Simulation summary

Q: What does r²SCAN+SOC give for the (100) surface of InAl4N5 (I-4) (10.6 Å film)?
A: The calculated direct gap E$_{g}$,dir is 1.264 eV.
Experimentally, Al0.8In0.2N (alloy, P63mc) has a band gap of 4.24 eV (film, along c, 300 K, spectroscopic ellipsometry).